First-principles data

DFT-r2SCAN predicts that Ga₂PdLi [Fm3̄m, cubic] has a formation energy per atom of -0.52 eV/atom.
r2SCAN+rVV10 predicts that the 119Sn Mössbauer parameters of Sn₂ScTlCl₈ [P1̄, triclinic] has a Sn isomer shift relative to CaSnO₃ or SnO₂ of 3.98 mm/s, a Sn quadrupole splitting of 1.21 mm/s, an EFG tensor eigenvalue Vzz for Sn of -14.3 ×10²¹ V/m² and a ηQ(Sn) of 0.41.
Measurements on FeRbS2 (C2/c) find a highest magnon energy of 203 meV (roughly, at 4 K, by inelastic neutron scattering, on a powder). DFT-r2SCAN gives FeRbS₂ [C2/c, monoclinic] a mean-field estimate of the ordering temperature of 2000 K, a Curie-Weiss temperature θCW of -2300 K, a magnon band width of 235 meV, a maximum spin wave speed c_max of 98 km s⁻¹ and a slowest spin-wave velocity vsw of 9.4 km s⁻¹.
DFT-r2SCAN predicts that SnBi₁₂O₂₀ [I23, cubic] has an electron density-of-states effective mass of 1.5 m₀, a Nc at 300 K of 4.6e+19 per cm³, an E_CB2 − E_CB1 of 0.00 eV, a hole effective mass mp* of 1.4 m₀, a density-of-states mass md* for holes of 2.5 m₀ and a 300 K effective density of valence-band states NV of 1e+20 per cm³.
r2SCAN+rVV10 predicts that EuGe₂I₆ [C2/m, monoclinic] has an energy above the hull (EAH) of 17 meV/atom, a cohesive energy Ec of 2.94 eV/atom, a ρ of 5.08 g/cc and an energy of formation including the spin-orbit interaction of -0.791 eV/atom.
r2SCAN+U gives GaMn₃Li₂O₈ [C2/m, monoclinic] an electron density-of-states effective mass of 1.8 m₀, a Nc at 300 K of 6.3e+19 per cm³, a ΔE to next CB (same spin) of 0.11 eV, a hole effective mass mp* of 2.5 m₀, a density-of-states mass md* for holes of 4.1 m₀ and a 300 K effective density of valence-band states NV of 2.1e+20 per cm³.
DFT-r2SCAN gives IrSr₄ [I4₁/amd, tetragonal] a Sr 4d PDOS at EF (states/eV/Sr atom) of 0.53 and an Ir 5d PDOS at EF (states/eV/Ir atom) of 0.22.
r2SCAN shifted to the HSE06 gap predicts that ordered Cs₀.₁₂₅Rb₀.₅K₀.₃₇₅F [R3̄m, rhombohedral] has a static refractive index n(0) of 1.44, an electronic contribution to the dielectric constant of 2.06, an optical constant n at 589 nm of 1.44, a Δn(λ → ∞) of 0.000, a birefringence at a wavelength of 589 nm of 0.000 and a νd of 90.
r2SCAN+rVV10 predicts that Cs₁₀O₃I₄ [I4/mmm, tetragonal] has a V/N of 41.5 Å³ per atom.
DFT-r2SCAN predicts that PoO₄Se [Ima2, orthorhombic] has an electron effective mass along a of 0.24 m₀, a c-axis electron effective mass of 0.71 m₀ and an electron effective mass me* along the b direction of 1.2 m₀.
r2SCAN+rVV10 predicts that Ag₂BaSiTe₂Se₂ [Fmm2, orthorhombic] has an electron density-of-states effective mass of 0.21 m₀, a Nc at 300 K of 2.4e+18 per cm³, an E_CB2 − E_CB1 of 1.52 eV, a hole effective mass mp* of 0.41 m₀, a density-of-states mass md* for holes of 0.42 m₀ and a 300 K effective density of valence-band states NV of 6.8e+18 per cm³.
When SnO2 (cassiterite (rutile structure), P42/mnm) is measured, the bulk modulus is 212.3 GPa (298 K, adiabatic). DFT-r2SCAN predicts that anatase-type stannic oxide has a pressure coefficient of the band gap dE_g/dP of 55.3 meV/GPa, a calculated dE_g/d ln V of -9.10 eV, a calculated derivative of the smallest direct gap with respect to ln V of -11.2 eV and a bulk modulus −V(∂P/∂V) of 165 GPa.
DFT-r2SCAN predicts that SrPdPtGa2 [P4/nmm] has an unscreened plasma frequency of 4.88 eV, a Fermi velocity vF (rms) of 5.79 ×10⁵ m/s, a product of electrical resistivity ρ and carrier mean free path λ of 12.7 ×10⁻¹⁶ Ω m², a minimum plasma frequency of 3.41 eV, a maximum plasma frequency of 5.46 eV and a ρλ along the most favorable axis of 9.84 ×10⁻¹⁶ Ω m².
DFT-r2SCAN predicts that Fe₂TaY [P4/mmm, tetragonal] has a V/N of 17.7 Å³ per atom.
r2SCAN+rVV10 gives Hg6As2Br2Cl [P-1] an avg. Bader charge (Hg) of 0.25 e, an avg. Bader charge (As) of 0.00 e, an avg. Bader charge (Br) of -0.45 e and an avg. Bader charge (Cl) of -0.61 e.
DFT-r2SCAN predicts that Ga₄Co₂Fe [I4/mmm, tetragonal] has a formation energy per atom of -0.12 eV/atom.